Simulation summary

[vdW-DF] Pd3PtGe2V2 in Pm: density of states at the Fermi level = 0.871 states/eV per atom, spin polarisation near the Fermi level = 58.96 %, largest spin moment on one atom = 1.534 μB
[GFN1-xTB (tight binding)] GeSi2 in Cm: bulk modulus = 80 GPa
[DFT (PBEsol)] TiSiC2 in P63mc: formation energy = -0.10 eV/atom
[DFT-LDA] TiTaHf2O8 in Pmm2: magnetic moment = 0.08 μB/atom
[GLLB-SC] cubic barium titanate, -4.5% biaxial strain in the (110) plane: electron effective mass = 0.66 m_e [experiment: unstrained BaTiO3 (P4mm): electron mass = 6.5 m_e]
[DFT (PBE)] GeZrTi2O8 in I-4m2: volume = 12.0 Å³/atom
[r2SCAN+rVV10] TaWSSe3 in P3m1: volume = 20.8 Å³/atom
[DFT-LDA] MoW2TaSe8 in P3m1, -3.6% biaxial strain in the (0001) plane, other dimensions held (remark: doubtful): density of states within about 0.4 eV of the Fermi level = 0.239 states/eV per atom
[DFT (r2SCAN)] ZnRuP2 in R3m: calculated band gap = 0.00 eV
[DFT (PBEsol)] ordered K0.5Li0.5Te in P63/mmc, at 1.5 GPa: lattice constant a = 4.758 Å, lattice constant c = 12.90 Å, density = 3.954 g/cm³, mean distance to the nearest neighbour = 2.969 Å, shortest distance from Li to its first shell of neighbours = 3.071 Å, longest distance from Li to its first shell of neighbours = 3.071 Å
[EAM (force field)] AuNi7 in P4/mmm (remark: without LO-TO splitting): highest zone-center phonon = 288 cm-1
[SevenNet-l3i5+D3(BJ) (machine-learned potential)] AgLuPF in R3m, at 4 GPa: volume = 15.5 Å³/atom
[PBE+D3(BJ)] orthorhombic ZnSiN2 in Pna21: electron effective mass = 0.32 m_e
[PET-OMAD-S (machine-learned potential)] wurtzite mercury telluride: volume = 34.6 Å³/atom [experiment: HgTe (F-43m): volume = 33.85 Å³/atom (diffraction)]
[PBE+D3(BJ)] beta-indium monoselenide: volume = 29.5 Å³/atom
[DFT (PBEsol)] In2Sc5N7 in C2/m, -1.5% biaxial strain in the (001) plane: volume = 11.4 Å³/atom
[PET-OMat-S (machine-learned potential)] ordered In0.5Ga0.5N in R3m: volume = 13.9 Å³/atom
[DFT (PBEsol)] PbSnO3 (lead metastannate) in Imma: volume = 13.5 Å³/atom [experiment: PbSnO3 (Fd-3m): volume = 15.39 Å³/atom (diffraction)]
[DFT-LDA] Al4PAs3 in Amm2, +5.4% shear strain between [001] and [010]: lowest optical phonon at the zone centre (negative if imaginary) = 73.16 cm⁻¹
[PET-OMat-S (machine-learned potential)] GaInS3 in C2/m, +2% biaxial strain in the (100) plane, other dimensions held: energy relative to the unstrained cell = 7.886 meV/atom, mean in-plane stress, positive in tension = 2.640 GPa
[DFT (r2SCAN)] ordered Ge0.5Sn0.5O in P4mm: bulk modulus = 42 GPa
[LDA+SOC] NbW3S8 in P-6m2, -1.5% biaxial strain in the (0001) plane (remark: doubtful): density of states within about 0.4 eV of the Fermi level = 0.193 states/eV per atom
[PW91] SnRuPb2O6 in P4/mmm: density of states within about 0.2 eV of the Fermi level = 0.335 states/eV per atom, spin polarisation near the Fermi level = 5.79 %, largest spin moment on one atom = 0.867 μB
[DFT (PBE)] CoPdF4 in Cmmm: density = 5.022 g/cm³, mean distance to the nearest neighbour = 2.050 Å, lattice constant a = 6.997 Å, lattice constant b = 7.016 Å, mean distance from the Pd site to its 6 nearest neighbours = 2.226 Å